Computed values

| formula | symmetry | system | functional | remark | result | lab value |
|---|---|---|---|---|---|---|
| BiNiO<sub>3</sub> | P2<sub>1</sub>/c, monoclinic | - | DFT (r2SCAN) | - | shear modulus 59 GPa; Young's modulus 155 GPa | - |
| Y<sub>6</sub>C<sub>2</sub>O<sub>2</sub>N | C2/m, monoclinic | - | DFT (r2SCAN) | - | resistivity at 300 K of a square wire 8 nm wide in r2SCAN, with any correction for spin-orbit coupling 65.2 μΩ cm; Drude lifetime of the electrons at 300 K in r2SCAN, with any correction for spin-orbit coupling 18.0 fs; phonon-limited resistivity at 77 K by Ziman's formula in r2SCAN, with any correction for spin-orbit coupling 2.67 μΩ cm; plasma energy in r2SCAN 2.79 eV; rise of the phonon-limited resistivity with temperature at 300 K in r2SCAN, with any correction for spin-orbit coupling 0.436 % per K; ratio of the highest to the lowest resistivity by direction in r2SCAN, with any correction for spin-orbit coupling 1.28 | - |
| Zr<sub>2</sub>AsSe | P4/mmm, tetragonal | (110) facet | DFT (r2SCAN) | perhaps lowered by a distortion | surface energy 0.53 J/m² | - |
| cubic Y<sub>2</sub>O<sub>3</sub> | - | - | hybrid DFT (HSE06) | - | theoretical least direct gap 5.72 eV; theoretical band gap with spin-orbit coupling 5.68 eV; density 5.05 g/cm³; energy above competing phases -580 meV/atom | band gap = 5.6 eV (approximate), density = 5.01 g/cm³ (theoretical density) |
| Sc2WO6 | P42/mnm | (211) surface | DFT (r2SCAN) | - | surface energy 1.23 J/m² | - |
| Al<sub>11</sub>O<sub>15</sub>N | P1, triclinic | - | r²SCANh | - | static dielectric constant 8.7 | - |
| K<sub>13</sub>Na<sub>2</sub>Te | P-3m1, trigonal | - | DFT (r2SCAN) | the magnetic order is undecided | size of the spin polarisation at Fermi level 0.00 % | - |
| HfMo<sub>2</sub>O<sub>8</sub> | P-3m1, trigonal | - | hybrid DFT (HSE06) | - | complexity factor of the holes in HSE06 4.6; hole mass in HSE06, in the lightest direction 4.43 mₑ; hole mass in HSE06, in the heaviest direction 5.59 mₑ; least vertical distance from the holes' band to the next, near its edge, in HSE06 0.01 eV; assured complexity factor of the holes in HSE06 4.6; assured density-of-states mass of the holes in HSE06 10.50 mₑ | - |
| AgCuHgZnBr6 | P2 | - | r²SCAN+rVV10 | - | formation energy -0.59 eV per atom | - |
| NaCuB<sub>3</sub>Se | I4/mmm, tetragonal | (001) facet | DFT (r2SCAN) | may be polar | surface energy 1.26 J/m² | - |
| YBiO3 | R3c | - | hybrid DFT (HSE06) | - | theoretical band gap 4.30 eV | YBiO3 (defective fluorite-type cubic, Fm-3m): smallest direct gap = 3.6 eV (film, spectroscopic ellipsometry and optical transmission) |
| NbW<sub>3</sub> | R-3m, rhombohedral | - | G0W0 from r²SCAN | - | lifetime of electrons at 2 eV by G0W0 16.0 fs; inelastic mean free path of electrons at 2 eV by G0W0 11.9 nm; inelastic mean free path of electrons at 5 eV by G0W0 1.6 nm; lifetime of holes at 2 eV by G0W0 10.1 fs; inelastic mean free path of holes at 2 eV by G0W0 4.2 nm | - |
| Dy3Er3Pb2B2 | Amm2 | - | DFT (r2SCAN) | - | formation energy -0.46 eV per atom | - |
| Mo<sub>2</sub>Re<sub>2</sub>CN | P-6m2, hexagonal | - | DFT (r2SCAN) | - | volume 11.7 Å³ per atom | - |
| CaPtGe | P2<sub>1</sub>3, cubic | - | DFT (r2SCAN) | - | net magnetic moment 0.00 μB per atom | - |
| BiAuO<sub>2</sub> | P2<sub>1</sub>/m, monoclinic | - | DFT (r2SCAN) | - | density 10.37 g/cm³; cohesive energy 3.66 eV/atom | - |